| Crystal | Space group | System | Theory | Remark | Result | observed |
|---|---|---|---|---|---|---|
| GeHF₃ | No. 160 | - | rev-vdW-DF2 | - | formation energy -1.84 eV/atom | - |
| KB2O3F | P-3 | - | DFT-r2SCAN | - | volume 11.5 Å³/atom | - |
| beryllium palladium fluoride BePdF₆ | No. 5 | compare: mixture | BEEF-vdW | - | formation energy in BEEF-vdW -1.985 eV per atom; spread of the formation energy over BEEF-vdW's ensemble 0.194 eV per atom; spread of the energy above the mixture of its competing phases 12 meV per atom; share of the ensemble in which it lies below the mixture of its competing phases 0.0 % | - |
| potassium calcium zirconium selenide K₂CaZrSe₄ | No. 12 | - | an optimally tuned hybrid (PBE-based, with a spin-orbit correction) | - | theoretical excess of the least direct gap over the band gap, by the optimally tuned hybrid 0.13 eV | - |
| cubic NiRbF₃ | - | - | DFT-PBE | - | volume 14.0 Å³/atom | NiRbF3 (P63/mmc): volume 14.10 Å³/atom (diffraction) |
| Cs3Zr2I9 | P63/mmc | - | r²SCAN+rVV10 | - | energy to give off solid I 1.49 eV per I atom; mass that the first step gives off as I 14.7 % | - |
| vanadium manganese antimonide VMn₂Sb₃ | No. 194 | - | DFT-r2SCAN | - | density 6.80 g/cm³; cohesive energy 3.36 eV/atom; states at Fermi level 0.45 per eV per atom | - |
| KGeCl3 | P21/m | - | DFT-r2SCAN | - | net magnetic moment 0.00 μB/atom | - |
| WCrCl₆F | No. 131 | - | r²SCAN+U | - | volume 24.5 Å³/atom | - |
| NiMgLa₃SrO₈ | No. 38 | - | a learned potential, on a structure that the potential relaxed and DFT didn't | - | volume by a learned potential, on a structure that it relaxed and DFT didn't 13.03 Å³ per atom; formation energy by a learned potential, on a structure that it relaxed and DFT didn't -3.146 eV per atom; energy above rivals by a learned potential, on a structure that it relaxed and DFT didn't -11 meV per atom | - |
| intermetallic Mg₂VPt₃ | No. 123 | - | DFT-r2SCAN | - | lead of parallel spins over the best other order -70 meV per magnetic atom | - |
| Na3BeAlSi2O8 | P21212 | - | DFT-r2SCAN | - | density 2.69 g/cm³; energy above competing phases -11 meV/atom; cohesive energy 5.67 eV/atom | density 2.4 g/cm³ (orthorhombic, single crystal, measured density) |
| chromium bromide CrBr₂ | No. 12 | - | r²SCAN+U+rVV10 | - | density 4.39 g/cm³; energy above competing phases -79 meV/atom | density 4.36 g/cm³ (monoclinic) |
| gadolinium nickel antimonide GdNiSb | No. 194 | - | DFT-PBE | - | net magnetic moment 2.35 μB/atom | - |
| rubidium osmium oxide Rb₂OsO₄ | No. 193 | - | DFT-r2SCAN | - | density 5.65 g/cm³; cohesive energy 4.51 eV/atom | - |
| BaPbF6 | R-3m | - | r²SCAN0 | - | net magnetic moment 0.00 μB/atom | - |
| potassium yttrium sulfide KYS₂ | No. 166 | - | DFT-HSE06 | - | volume 25.9 Å³/atom | volume 25.54 Å³/atom (293 K, diffraction) |
| lanthanum platinum phosphide LaPt₃P | No. 129 | - | DFT-r2SCAN | - | volume 18.5 Å³/atom | - |
| ThNBr | No. 129 | - | HSE06+D3 | - | volume 20.1 Å³/atom | - |
| Ti₂Ge₃O₁₀ | No. 8 | - | DFT-r2SCAN | - | formation energy -2.39 eV/atom | - |
| SmAsS | No. 62 | - | r²SCAN+rVV10 | - | density 6.59 g/cm³; energy above competing phases -105 meV/atom; states at Fermi level 0.01 per eV per atom | - |
| Sc2HfCo | Cmcm | - | DFT-PBE | - | density 6.85 g/cm³; energy above competing phases 27 meV/atom; cohesive energy 5.12 eV/atom; states at Fermi level 0.97 per eV per atom | - |
| Pb3PdO4 | P4mm | - | HSE06+D3 | - | net magnetic moment 0.00 μB/atom | - |
| FeLa₂O₂S₂ | No. 49 | - | DFT-r2SCAN | - | formation energy -2.62 eV/atom | - |
| manganese bismuth arsenide Mn₄Bi₃As | No. 187 | - | DFT-r2SCAN | the magnetic order is undecided | net magnetic moment 0.00 μB/atom | - |
| V₂PO₄N | No. 43 | element: V | PBEsol+U+V | - | mean U by linear response 6.47 eV; mean V to the ligands by linear response 1.21 eV; d share of the valence-band top by PBEsol+U+V 48 % | - |
| BiKP₂S₆ | No. 4 | - | DFT-r2SCAN | - | density 3.32 g/cm³; energy above competing phases -28 meV/atom; cohesive energy 3.39 eV/atom | - |
| OsOBr | No. 59 | - | r²SCAN+D3 | - | formation energy -0.15 eV/atom | - |
| Zr3O4 | I-43d | - | DFT-PBE | - | density 7.21 g/cm³; energy above competing phases 471 meV/atom; cohesive energy 6.95 eV/atom; states at Fermi level 0.42 per eV per atom | - |
| barium lead tungsten oxide BaPb₂WO₆ | No. 148 | - | HSEsol | - | theoretical band gap 3.34 eV | - |
| CaIr4Ga4 | Imm2 | - | DFT-r2SCAN | - | volume 16.6 Å³/atom | - |
| Ti₄SiTe₂ | No. 140 | - | DFT-PBE | - | volume 18.7 Å³/atom | - |